Computed values

Within DFT-PBEsol, SnHgS2 (R-3m) is found to have a N(E) within ~0.2 eV of EF of 0.356 states/eV per atom and an average Fermi velocity of 6.026 10⁵ m/s.
Hf5AlSiC3 (R3m) (+1% biaxial strain in the (0001) plane) was studied in DFT-PBEsol, where its N(E) within ~0.2 eV of EF equals 0.308 states/eV per atom, its energy relative to the unstrained structure equals 3.005 meV/atom and its ⟨σ∥⟩ (tension positive) equals 3.517 GPa.
Within DFT-r2SCAN, monoclinic ZrWO5 (Pm, #6) (+2% (001) biaxial strain, out-of-plane dimension fixed) (remark: doubtful) is found to have an energy relative to the unstrained structure of 11.54 meV/atom.
low cristobalite (silicon dioxide) was studied in r²SCAN0, where its computed bandgap equals 8.42 eV. When SiO2 (quartz, P3121) is measured, the band gap is 9.0 eV (approximate).
LiRh (P-6m2) (-1% biaxial strain in the (0001) plane) was studied in DFT-PBEsol (remark: without LO-TO splitting), where its highest-frequency Γ mode without LO–TO splitting equals 438 1/cm.
Within PBE+U, hexagonal K3Fe2F9 (P-62c, #190) is found to have a magnetic moment of 0.71 Bohr magnetons per atom.
A sheet of WTe2 (+3% uniaxial strain along a shortest lattice vector, other dimensions held) was studied in DFT-PBEsol, where its computed minimum direct band gap equals 1.035 eV.
Within SevenNet-0+D3(BJ) (machine-learned potential), monoclinic titanium orthosilicate (P2, #3) (remark: without LO-TO splitting) is found to have a highest-frequency Γ mode without LO–TO splitting of 1099 1/cm.
CsCl-type AuMg was studied in BLYP, where its N(E) within ~0.2 eV of EF equals 0.285 states/eV per atom, its polycrystalline shear modulus in the Voigt-Reuss-Hill approximation equals 34.96 GPa, its isotropic Young's modulus in the Voigt–Reuss–Hill (VRH) scheme equals 92.22 GPa, its elastic tensor component C11 equals 114.5 GPa, its elastic tensor component C12 equals 69.90 GPa and its elastic tensor component C44 equals 47.24 GPa.
Within DFT-r2SCAN, hexagonal tantalum mononitride (P6_3mc, #186) is found to have a N(E) within ~0.2 eV of EF of 0.177 states/eV per atom, an average Fermi velocity of 2.792 10⁵ m/s, a polycrystalline shear modulus in the Voigt-Reuss-Hill approximation of 78.92 GPa, an isotropic Young's modulus in the Voigt–Reuss–Hill (VRH) scheme of 215.2 GPa, an elastic tensor component C11 of 345.6 GPa and an elastic tensor component C12 of 172.9 GPa. Measurements on TaN (hexagonal) find a Young's modulus of 590 GPa.
Within DFT-r2SCAN, tetragonal Tc2Al (I4/mmm, #139) is found to have a N(E) within ~0.2 eV of EF of 0.531 states/eV per atom and an average Fermi velocity of 4.412 10⁵ m/s.
orthorhombic SnWS4 (Imma, #74) (+0.5% equibiaxial strain in (001)) was studied in PET-OMAD-S (machine-learned potential), where its energy relative to the unstrained structure equals 0.252 meV/atom and its ⟨σ∥⟩ (tension positive) equals 0.361 GPa.
Within DFT (LDA), orthorhombic Pb2ZnF6 (Immm, #71) (remark: without LO-TO splitting) is found to have a highest-frequency Γ mode without LO–TO splitting of 403 1/cm.
Within DFT-PBE, monoclinic Ag2Cu3InSn2 (Pm, #6) (+1% strain applied along the [010] axis) is found to have a largest Sn–ligand distance in the first coordination shell of 3.099 Å and a mean lateral strain ε_lat of -0.368 %.
Within vdW-DF2, monoclinic ScB3O6 (C2, #5) is found to have an average volume per atom of 12.0 Å3/atom.
AuAg2Sn (P3m1) was studied in DFT-PBE, where its average volume per atom equals 20.1 Å3/atom.
monoclinic GaInAsSb (C2/m, #12) (6 GPa) was studied in DFT (LDA), where its N(E) within ~0.2 eV of EF equals 0.362 states/eV per atom.
Within DFT-PBEsol, monoclinic Y2Cl3Br3 (Pm, #6) (fixed La2Cl3Br3 cell) is found to have an average nearest-neighbor distance of 2.914 Å and an average Y-site bond length (9 nearest neighbors) of 2.966 Å.
rock-salt zirconium mononitride (5 GPa) was studied in DFT-PBEsol (remark: without LO-TO splitting), where its highest-frequency Γ mode without LO–TO splitting equals 518 1/cm.
trigonal GaB5P3As3 (P3m1, #156) (+0.5% strain applied along the [0001] axis) was studied in DFT-PBEsol, where its N(E) within ~0.4 eV of EF equals 0.168 states/eV per atom.
Within r²SCAN+rVV10, orthorhombic Li2PdO2 (Immm, #71) (-2.25% strain applied along the [010] axis) is found to have an average volume per atom of 10.1 Å3/atom. Experimentally, unstrained Li2PdO2 (Immm) has a volume of 10.41 Å³/atom (diffraction).
α-sodium metaaluminate (+2.4% (0001) biaxial strain, out-of-plane dimension fixed) was studied in DFT-PBE, where its energy relative to the unstrained structure equals 12.95 meV/atom and its ⟨σ∥⟩ (tension positive) equals 8.696 GPa.
Within HSE06+D3(BJ), cubic lithia (Fm-3m, #225) (+2.4% equibiaxial strain in (110)) is found to have a computed bandgap of 6.48 eV. When unstrained Li2O (Fm-3m) is measured, the band gap is 8.0 eV (single crystal).
HfMoFe2Sb2 (R3m) (+1.5% biaxial strain in the (0001) plane) was studied in DFT-PBEsol, where its out-of-plane strain normal to (0001) equals -1.338 %.
Within revPBE, Mn2PtNi5 (Pmmm) is found to have a computed bandgap of 0.00 eV.
Within DFT-PBE, LiNbOH3 (P-1) is found to have an average volume per atom of 10.4 Å3/atom.
rhombohedral In2PAs (R3m, #160) (+1% strain applied along the [11-20] axis) was studied in LAK, where its energy relative to the unstrained structure equals 0.775 meV/atom and its tension-positive uniaxial stress equals 0.856 GPa.
Within PET-OMat-S (machine-learned potential), orthorhombic Pb3Se2Te (Immm, #71) (-2.4% strain applied along the [010] axis) is found to have an energy relative to the unstrained structure of 6.178 meV/atom and a tension-positive uniaxial stress of -2.724 GPa.
Within DFT-r2SCAN, YSc2InN4 (P2/m) is found to have a computed minimum direct band gap of 1.210 eV.
Within WC, ScInYGaN4 (P2/m) is found to have a formation energy of -1.10 eV atom⁻¹.
Within GLLB-SC, hexagonal W2S3Se (P-6m2, #187) (ordered P-6m2 structure with 15% unlike-atom pairs) is found to have a computed bandgap of 1.37 eV.
MnZnTiO4 (Imma) (+0.75% uniaxial strain along [001]) was studied in DFT (LDA), where its magnetic moment equals 0.69 Bohr magnetons per atom.